First-principles data

At the HSEsol level, Hf₃Si₃N₈ [Pm] shows a calculated min. direct gap of 3.338 eV.

According to GW (G₀W₀@PBE), NbTa₃N₄ [C2] (+3.38% shear strain between [010] and [100]) has a calculated min. direct gap of 0.988 eV.

According to r2SCAN meta-GGA, inverse spinel SnMg₂O₄ [Imma] has a calculated min. direct gap of 3.468 eV.

At the HSE06 hybrid DFT level, Hf₂LaNaO₆ [Fm3̄m] shows a calculated min. direct gap of 4.627 eV.

At the HSE06@PBE level, BaCaPt3O8 [R3m] shows a calculated min. direct gap of 2.309 eV.

At the HSE06 hybrid DFT level, HfPbO₂S [P4/mmm] (at 9 GPa) shows a calculated min. direct gap of 1.774 eV.

As measured, unstrained TiBaO3 (Pm-3m) has a band gap of 3.41 eV (thermal gap from high-temperature equilibrium conductivity (above 600 C), conductivity minimum vs PO2). At the HSE06 hybrid DFT level, cubic TiBaO₃ [Pm3̄m] (+1.5% uniaxial strain along [110]) shows a calculated min. direct gap of 3.117 eV.

At the DFT (PBEsol) level, Cu₃TeS₃Cl [R3m] (+1.5% shear strain between [1-100] and [11-20]) shows a calculated min. direct gap of 0.827 eV.

According to DFT (PBEsol), Cs2PtI3F3 [Fmm2] has a calculated min. direct gap of 0.528 eV.

According to GW (G₀W₀@PBE), Mg₂SO [P4/mmm] has a calculated min. direct gap of 4.704 eV.

Measurements on Cr2MgO4 (Fd-3m) find a band gap of 3.1 eV (nanostructure). According to vdW-DF-C09, Cr₂MgO₄ [Cmc2₁] has a calculated min. direct gap of 1.408 eV.

At the PBEsol0 level, B20 CoSi [P2₁3] (remark: doubtful: the run may have ended in a false, metastable or unconverged electronic or spin state) shows a calculated min. direct gap of 0.803 eV.

At the DFT (PBE) level, Cs₂Te₃ [Cmc2₁] shows a calculated min. direct gap of 0.522 eV.

In experiments on unstrained Ga2O3 (β, C2/m), the smallest direct gap is 4.9 eV (ARPES). According to PBE+D3(BJ), beta-Ga2O3 [C2/m] (-1% biaxial strain in the (100) plane) has a calculated min. direct gap of 2.272 eV.

Measurements on In0.5Ga0.5N (alloy, wurtzite, P63mc) find a band gap of 1.75 eV (film, 295 K, optical absorption). At the PBE0@PBE level, GaInN₂ [Cm] shows a calculated min. direct gap of 2.296 eV.

According to HSE06 hybrid DFT, AlGaSb₂ [P4̄m2] (+3% uniaxial strain along [110], other dimensions held) has a calculated min. direct gap of 0.682 eV.

When ZnSe0.5Te0.5 (alloy, F-43m) at ambient pressure is measured, the band gap is 2.12 eV. According to GW (G₀W₀@LDA), Zn₂SeTe [P3m1] (at 8 GPa) has a calculated min. direct gap of 1.480 eV.

As measured, Al0.5Ga1.5O3 (alloy, monoclinic beta, C2/m) has a band gap of 5.15 eV (film, XPS energy loss onset). According to HSE06@PBE, Ga3AlO6 [Cm] (-1.5% biaxial strain in the (010) plane) has a calculated min. direct gap of 4.654 eV.

Experiment gives La2O3 (C-form, Ia-3) an optical gap of 5.6 eV (film, onset of strong absorption, UV absorption edge). According to DFT (PBE), A-type La₂O₃ has a calculated min. direct gap of 3.978 eV.

At the GW (G₀W₀@PBE) level, cubic Na₃SbSe₄ (+2% biaxial strain in the (001) plane) shows a calculated min. direct gap of 2.106 eV.

At the PBE0 level, Al6P3As2Sb [P3m1] (on the lattice of Ga6P3As2Sb) shows a calculated min. direct gap of 1.837 eV.

At the DFT (PBEsol) level, Ga2Al2SbPAs2 [Aem2] (-4.5% biaxial strain in the (010) plane, other dimensions held) shows a calculated min. direct gap of 0.301 eV.

When unstrained MgO (rock-salt, Fm-3m) is measured, the band gap is 7.8 eV (approximate). At the DFT (PBEsol) level, MgO [Fm-3m] (+1.6% biaxial strain in the (001) plane) shows a calculated min. direct gap of 4.414 eV.

At the GW (G₀W₀@PBEsol) level, InB₃N₄ [P6̄m2] shows a calculated min. direct gap of 1.253 eV.

Experiment gives unstrained CdS (P63mc) a band gap of 2.5 eV (298 K). At the HSE06@PBE level, greenockite (CdS) (-1.6% biaxial strain in the (0001) plane) shows a calculated min. direct gap of 1.970 eV.

According to r2SCAN meta-GGA, a freestanding sheet of PtSe₂ has a calculated min. direct gap of 1.812 eV.

When unstrained NaRhO2 (R-3m) is measured, the band gap is 1.8 eV (298 K, UV-vis diffuse reflectance). According to HSE06@PBE, O3-NaRhO2 [R-3m] (+3% biaxial strain in the (0001) plane) has a calculated min. direct gap of 3.220 eV.

At the HSE06@PBE level, CuAu-ordered GaAlN2 [P-4m2] shows a calculated min. direct gap of 3.945 eV.

According to HSE06@PBE, Na₂Se [P6₃/mmc] (on the lattice of Na2S) has a calculated min. direct gap of 2.351 eV.

At the PW91 level, TiZrBa₂O₆ [P4/mmm] (at 8 GPa) shows a calculated min. direct gap of 2.042 eV.

According to DFT (PBE), rutile-type CaBr2 [P42/mnm] (+1% uniaxial strain along [110]) has a calculated min. direct gap of 4.424 eV.

In experiments on Cd0.5Zn0.5S0.5Se0.5 (wurtzite, P63mc), the band gap is 2.43 eV (film, 300 K, optical transmission). At the HSE06@PBE level, ZnCdSSe [R3m] (+0.5% biaxial strain in the (0001) plane) shows a calculated min. direct gap of 1.538 eV.